{"compound": "Sc₄NiPd₂Zn", "space_group": "R3̄m", "method": "r2SCAN", "calculated band gap E_g [eV]": 0.0}
{"compound": "In₆GaAs₆Sb", "space_group": "R3m", "method": "BEEF-vdW", "formation energy [eV per atom]": -0.2}
{"compound": "ordered Si₀.₃₇₅Ge₀.₆₂₅", "space_group": "R3m", "system": "-1.5% biaxial strain parallel to (0001)", "method": "HSE06", "strain along the (0001) plane normal [%]": 0.556}
{"compound": "lead(II) zirconate", "space_group": "Amm2", "system": "uniaxial strain ε = +0.75% along [001]", "method": "r2SCAN", "calculated E_g (direct) [eV]": 3.389}
{"compound": "silicon(IV) oxide", "space_group": "C2/m", "expt.": "SiO2 (P3221): volume 12.57 Å³/atom (diffraction)", "method": "HSE06", "average volume per atom [Å³ per atom]": 8}
{"compound": "VMoSi3C5", "space_group": "P3m1", "system": "on the lattice of TaMoSi3C5", "method": "HSE06", "calculated band gap E_g [eV]": 0.0}
{"compound": "V₄CuTe₈", "space_group": "F4̄3m", "method": "PBEsol+DMFT", "maximum dynamically screened moment of a d shell in the paramagnetic state [μB]": 1.559, "maximum short-time (τ = 0) d-shell moment [μB]": 2.355, "quasiparticle mass enhancement": 3.017}
{"compound": "Sc₂SbPO₆", "space_group": "R3m", "method": "HSE06", "calculated E_g (direct) [eV]": 4.498}
{"compound": "In2S2Se", "space_group": "R-3m", "method": "HSE06+D3", "mass density [g/cc]": 5.249, "nearest-neighbor distance averaged over all atoms [angstrom]": 2.594, "cell parameter a [angstrom]": 3.846, "cell length c [angstrom]": 27.62, "average distance from the In site to its 6 nearest neighbors [angstrom]": 2.713}
{"compound": "Ca₄HfPtO₈", "space_group": "P2/m", "system": "-3% biaxial strain parallel to (010)", "method": "r2SCAN", "calculated band gap E_g [eV]": 1.4}
{"compound": "Hf₄ZrSTe₉", "space_group": "Cm", "method": "r²SCAN+rVV10", "mean density of states in a window of roughly ±0.4 eV centred on E_F [states/eV per atom]": 0.204}
{"compound": "ReMo₂PtSe₈", "space_group": "P2/m", "method": "GFN1-xTB (tight binding)", "remark": "doubtful: it relaxed to a cell whose proportions differ from the given one's by over 8%", "mean density of states in a window of roughly ±0.4 eV centred on E_F [states/eV per atom]": 0.962}
{"compound": "AgSn", "space_group": "P63/mmc", "method": "LDA", "calculated band gap E_g [eV]": 0.0}
{"compound": "MgCd₃Se₃Te", "space_group": "Pmm2", "system": "-0.5% biaxial strain parallel to (001)", "method": "SOGGA", "average volume per atom [Å³ per atom]": 23}
{"compound": "Ag₉Cu", "space_group": "C2/m", "system": "under 8 GPa", "method": "r2SCAN", "average volume per atom [Å³ per atom]": 16}
{"compound": "O₂ClF", "space_group": "Cc", "method": "TASK", "directional harmonic mean hole mass ⟨1/m_h*⟩⁻¹ [m₀]": 4.320}
{"compound": "Cd₃Hg₂SeTe₄", "space_group": "R3m", "method": "PBEsol", "average volume per atom [Å³ per atom]": 33}
{"compound": "Ag₃Pd₅", "space_group": "Imm2", "method": "r²SCAN+D3(BJ)", "mean density of states in a window of roughly ±0.2 eV centred on E_F [states/eV per atom]": 0.803}
{"compound": "Ti₄GaC₂O", "space_group": "P6̄m2", "method": "PBEsol", "mean density of states in a window of roughly ±0.2 eV centred on E_F [states/eV per atom]": 0.368, "G_H [GPa]": 136.2, "Hill-averaged Young's modulus [GPa]": 328.7, "stiffness matrix element C11 [GPa]": 388.9, "stiffness matrix element C12 [GPa]": 90.02, "stiffness matrix element C13 [GPa]": 92.36}
{"compound": "ordered Zr₁.₅Ti₁.₅Ga", "space_group": "P6̄m2", "method": "MACE-MPA-0 (machine-learned potential)", "stiffness matrix element C44 [GPa]": 58.25, "polycrystalline Poisson's ratio ν (Hill average)": 0.402}
{"compound": "H₄Pb₂CuO₄Br₂", "space_group": "P4mm", "system": "with the lattice vectors of H₄Pb₂CuO₄Cl₂", "method": "TASK", "calculated band gap E_g [eV]": 0.7}
{"compound": "WMo₂Se₂Te₄", "space_group": "P3m1", "method": "vdW-DF-cx", "calculated band gap E_g [eV]": 0.6}
{"compound": "perovskite KNiF3", "space_group": "Pm-3m", "system": "-1.5% biaxial strain in the (001) plane", "expt.": "unstrained KNiF3 (perovskite, Pm-3m): ordered moment 1.9 μB (for Ni, neutron diffraction)", "method": "TPSS", "largest local magnetic moment (spin contribution) [μB]": 1.596}
{"compound": "WTiCo₈Al₂", "space_group": "P3m1", "method": "HSE06", "mean density of states in a window of roughly ±0.4 eV centred on E_F [states/eV per atom]": 0.440, "degree of spin polarisation around E_F [%]": -17.92, "largest local magnetic moment (spin contribution) [μB]": 1.970}
{"compound": "TiNbNi₂Zn₂", "space_group": "P3̄m1", "system": "+1.5% biaxial strain parallel to (0001)", "method": "r2SCAN", "average volume per atom [Å³ per atom]": 14}
{"compound": "In₅GaP₄Sb₂", "space_group": "Pmm2", "system": "-1.6% biaxial strain parallel to (010)", "method": "PBEsol", "strain energy [meV per atom]": 5.029, "average in-plane stress (σ_xx + σ_yy)/2 (tensile > 0) [GPa]": -1.833}
{"compound": "C₁₄H₂₂CuN₄", "space_group": "P1̄", "system": "under 0.5 GPa", "method": "PBEsol+SOC", "remark": "doubtful", "directional harmonic mean hole mass ⟨1/m_h*⟩⁻¹ [m₀]": 6.961}
{"compound": "LuBiO₄", "space_group": "P2₁/c", "system": "uniaxial strain ε = +1% along [001]", "method": "PBEsol", "strain energy [meV per atom]": 0.746, "uniaxial stress (tension positive) [GPa]": 1.844}
{"compound": "Mg6SnSSe6", "space_group": "R3m", "method": "r2SCAN", "average volume per atom [Å³ per atom]": 21}
{"compound": "HfMoTa₂Si₄", "space_group": "Pmmm", "method": "HSE06", "average volume per atom [Å³ per atom]": 16}
{"compound": "Co4Rh5Zn", "space_group": "P4/mmm", "method": "r2SCAN", "mean density of states in a window of roughly ±0.2 eV centred on E_F [states/eV per atom]": 0.774, "degree of spin polarisation around E_F [%]": -40.20, "largest local magnetic moment (spin contribution) [μB]": 2.133}
{"compound": "hexagonal close-packed aluminium", "system": "uniaxial strain ε = +0.8% along [0001]", "expt.": "unstrained Al (Fm-3m): volume 16.60 Å³/atom (diffraction)", "method": "HSE06", "remark": "doubtful: the k-mesh, or the interpolation on it, may be too coarse", "average volume per atom [Å³ per atom]": 16}